| compound | space group | case | experimental value | method | remark | result |
|---|---|---|---|---|---|---|
| monoclinic ordered K3CuI0.5Br1.5 | C2, no. 5 | on the lattice of K6Au2IBr3 | - | HSE06 hybrid DFT | - | calculated lowest direct band-gap energy E_dir 2.660 eV |
| CaB2ZrO6 | R-3c | - | - | MACE-MPA-0 (machine-learned potential) | - | VRH shear modulus G 44.78 GPa; VRH Young's modulus 117.8 GPa; elastic stiffness constant C11 213.4 GPa; elastic stiffness constant C12 73.18 GPa; elastic stiffness constant C13 64.88 GPa; elastic stiffness constant C33 144.9 GPa |
| 15R-zinc sulfide | - | - | volume = 19.85 Å³/atom (15-layer polytype, diffraction) | Stillinger-Weber (force field) | - | atomic volume 19.8 A^3/atom |
| Al2In3Ga3N8 | P3m1 | - | - | BLYP | - | calculated electronic band gap 0.42 eV |
| triclinic GaAgP2Se2S4 | P1, no. 1 | - | - | rVV10 | - | heat of formation -0.32 eV/atom |
| tetragonal In2Zn2Lu3Y | P-4m2, no. 115 | - | - | r2SCAN meta-GGA | - | DOS near E_F (about ±0.4 eV) 0.574 states/eV per atom; VRH shear modulus G 35.76 GPa; VRH Young's modulus 91.57 GPa; Γ-point frequency of the computational cell's topmost phonon branch 179.2 cm^-1; E_mix (ref. Y2ZnIn and Lu2ZnIn, both Fm-3m) 2.245 meV atom⁻¹; Poisson's ratio (Hill) 0.280 |
| orthorhombic ordered CdSe0.25Te0.75 | Amm2, no. 38 | - | - | r2SCAN meta-GGA | without LO-TO splitting | highest Γ-point phonon frequency 163 cm^-1 |
| trigonal InNaSiF6 | P312, no. 149 | - | - | HSE06+BSE | - | ground-state direct-exciton binding energy 1.380 eV; energy of the first bright exciton 4.092 eV; index of refraction at 589 nm (excitons included) 1.705 |